Calculated properties

- InAlGe (P63/mmc): PBEsol softest optical mode frequency at q = 0 (negative if unstable) -97.63 cm-1
- Al5PAs4 (R3m): SevenNet-0+D3(BJ) (machine-learned potential) (remark: without LO-TO splitting) highest-frequency Γ mode without LO–TO splitting 417 cm-1
- LaTaO4 (P-4m2), cell parameters taken from LuTaO4: WC theoretical lowest direct band-gap energy E_dir 1.569 eV
- TiSiN2O (Cc), +1.2% isotropic strain within the (001) plane: PBEsol (remark: without LO-TO splitting) highest-frequency Γ mode without LO–TO splitting 930 cm-1
- SnSSe, 2D sheet: PBE (remark: doubtful) ionization potential (IP) 5.96 eV
- CdZnTe2 (R3m), at 0.5 gigapascals: PET-OMat-S (machine-learned potential) (remark: without LO-TO splitting) highest-frequency Γ mode without LO–TO splitting 167 cm-1
- PbTiO2Te (I4mm): rev-vdW-DF2 density of states within about 0.2 eV of the Fermi energy 0.278 states/eV per atom
- Zn6SSe3Te2 (P3m1): optB88-vdW conduction-band effective mass 0.08 m₀
- TaVO5 (Pm), at 9 gigapascals: PBE V/N 11.6 Å^3/atom [lab value: TaVO5 (Pnma) at ambient pressure: volume 16.19 Å³/atom (diffraction)]
- Ba2ZrSnO6 (P4/mmm), 67% unlike-species pairs, P4/mmm ordering: PET-OMat-S (machine-learned potential) V/N 14.9 Å^3/atom
- ReTe2 (P63/mmc): LDA (VWN) theoretical band gap 0.00 eV
- Ga5P2As2Sb (R3m): GFN1-xTB (tight binding) K_0 61 GPa
- HgZnSeTe (R3m): Stillinger-Weber (force field) Voigt–Reuss–Hill shear modulus 20.69 GPa, isotropic Young's modulus in the Voigt–Reuss–Hill (VRH) scheme 54.98 GPa, second-order elastic constant C11 79.52 GPa, second-order elastic constant C12 38.66 GPa, second-order elastic constant C13 38.25 GPa, second-order elastic constant C33 91.97 GPa
- Co3Pt (Pm-3m): SevenNet-l3i5 (machine-learned potential) (remark: without LO-TO splitting) highest-frequency Γ mode without LO–TO splitting 220 cm-1
- wurtzite HgS (P63mc): PBE+D3(BJ) (remark: without LO-TO splitting) highest-frequency Γ mode without LO–TO splitting 282 cm-1 [lab value: HgS (cinnabar, P3121): highest zone-centre phonon 347.6 cm⁻¹ (powder, Raman spectroscopy)]
- HfSn2N4 (P21/m), at 5 gigapascals: PBEsol D_calc 7.448 g/cc, avg. NN distance r_NN 2.029 Å, average of the 4 shortest interatomic distances from the Hf site 2.050 Å